Simulation summary

PET-OMat-S (machine-learned potential) gives CoPt2Pd (space group P4/mmm, tetragonal) a softest optical mode frequency at q = 0 (negative if unstable) of 79.74 cm⁻¹. DFT (PBEsol) gives Ru4NiRh3Co6 (space group Pm, monoclinic) a net magnetization of 0.8 μB/atom. DSH gives CBr2Se4 (space group Pna2_1, orthorhombic) a calculated electronic band gap of 3.0 eV. MACE-MPA-0 (machine-learned potential) gives Ir5Ga3 (space group Cmmm, orthorhombic) a softest optical mode frequency at q = 0 (negative if unstable) of -29.95 cm⁻¹. r2SCAN meta-GGA gives Sr2La2NiW2O12 (space group R-3m, rhombohedral) (under an applied pressure of 20 GPa) a net magnetization of 0.1 μB/atom. Experiment gives Sr2La2NiW2O12 (R-3) at ambient pressure a saturation moment per atom of 0.1016 μB (powder, 2 K, SQUID saturation magnetization). r2SCAN meta-GGA gives ScFeC2 (space group P4/nmm) (remark: doubtful) a ΔHf of -0.3 eV/atom. BLYP gives VMoSiC3 (space group P3m1, trigonal) (remark: doubtful: it includes the strain energy of another functional's geometry) a ΔHf of 0.1 eV/atom. DFT (PBEsol) predicts that Ru2Ir9Co (space group P4/mmm) (+0.5% biaxial strain in the (100) plane) has a lattice constant c of 11.43 Å, a ρ of 20.06 g/cm³, a ⟨dNN⟩ of 2.672 Å, a minimum first-shell distance around Co of 2.667 Å, a longest center-to-vertex distance in the Co coordination polyhedron of 2.685 Å and an out-of-plane strain normal to (100) of -0.393 %. r2SCAN meta-GGA predicts that Y5Rh2O12 (space group C2/m, monoclinic) (under an applied pressure of 16 GPa) has a cell volume per atom of 12 Å³/atom. DD-PBE0 gives C26H18Se2 (space group P-1) (at 0.5 GPa) a calculated electronic band gap of 3.4 eV. MGGAC gives FeN3O3Br (space group P63mc) (at 1 GPa) a calculated electronic band gap of 1.8 eV. RPA@PBEsol gives Fe4CoSi2 (space group R-3m, rhombohedral) (remark: doubtful: it includes the strain energy of another functional's geometry) a ΔHf of -0.2 eV/atom. r2SCAN0 predicts that YCuF6 (space group R-3m, rhombohedral) has a maximum site-projected spin moment of 1.278 μ_B. HSEsol+SOC predicts that TaSe2 (space group Fmm2, orthorhombic) has a calculated electronic band gap of 0.0 eV. As measured, TaSe2 (2H, P63/mmc) has a band gap of 0 eV (a metal, no gap). HSE06+BSE predicts that H2HgF4 (space group C2/m, monoclinic) has a ground-state direct-exciton binding energy of 1.774 eV, an energy of the first bright exciton of 4.173 eV and a real part of the complex refractive index at 589 nm with excitonic effects of 1.646. PET-OMat-S (machine-learned potential) gives Co2CuNi2Al5 (space group Amm2) a softest optical mode frequency at q = 0 (negative if unstable) of 52.83 cm⁻¹. PET-OMat-S (machine-learned potential) predicts that Mg2PtAl (space group P6_3/mmc, hexagonal) has a softest optical mode frequency at q = 0 (negative if unstable) of 69.76 cm⁻¹. HSE06 hybrid DFT gives CaAgTeF (space group P4/nmm, tetragonal) (uniaxial ε_[001] = +1%, ε⊥ = 0) a calculated direct band gap of 2.116 eV, a strain-induced change in total energy of 0.333 meV/atom and a uniaxial stress σ (positive in tension) of 0.735 GPa. DFT (PBEsol) predicts that rock-salt TlCl (space group Fm-3m, cubic) (+2% isotropic strain within the (110) plane) has a calculated direct band gap of 2.139 eV. In the lab, unstrained TlCl (CsCl structure, Pm-3m) shows a smallest direct gap of 3.41 eV (4.2 K, X6+ to X6-). DFT (PBEsol) predicts that MgBeZn2Se4 (space group I-42m, tetragonal) has a softest optical mode frequency at q = 0 (negative if unstable) of 76.92 cm⁻¹. GLLB-SC predicts that okayamalite (Ca2B2SiO7) (uniaxially strained by -1% along [100]) (remark: doubtful) has a harmonic mean of the directional hole effective masses of 3.530 m₀. PET-OMat-S+D3(BJ) (machine-learned potential) predicts that Xe (space group Fmmm, orthorhombic) has a cell volume per atom of 68 Å³/atom. HSE06 hybrid DFT gives BaNiO3 (space group P6_3mc, hexagonal) a calculated electronic band gap of 3.1 eV. r2SCAN meta-GGA predicts that Si3Se4 (space group C2/m) (on the lattice of Ge3Se4) has a calculated electronic band gap of 0.0 eV. DFT-LDA gives Cd3SnSeTe3 (space group R3m, rhombohedral) a ΔHf of -0.3 eV/atom. rMS-RPBEl predicts that Fe3AlGe2 (space group P6/mmm, hexagonal) (NSP calculation) (remark: doubtful: it includes the strain energy of another functional's geometry) has a total energy with respect to the ferromagnetically initialised solution of 434.4 meV per Fe atom. HISS predicts that AuAlSiSe4 (space group I-4) has a ΘD (elastic) of 243.7 K. r2SCAN meta-GGA predicts that Y4S3O4 (space group Amm2, orthorhombic) (under an applied pressure of 1.5 GPa) has a cell volume per atom of 17 Å³/atom. HSE06 hybrid DFT predicts that δ-WO3 has a calculated electronic band gap of 2.6 eV. When it is measured, the band gap is 2.6 eV (δ (triclinic), before transition to ε phase near -40 C). LDA+SOC predicts that Pd3Al (space group P6_3/mmc, hexagonal) has a N(E) within ~0.2 eV of EF of 0.814 states/eV per atom. DFT (PBEsol) gives RhCuAl2 (space group P4/mmm, tetragonal) (remark: without LO-TO splitting) a highest-frequency Γ mode without LO–TO splitting of 370 cm⁻¹. MACE-MPA-0 (machine-learned potential) gives Zn2GaMg (space group Pmma, orthorhombic) (uniaxial ε_[001] = +2%, ε⊥ = 0) a strain-induced change in total energy of 1.536 meV/atom and a uniaxial stress σ (positive in tension) of 1.404 GPa.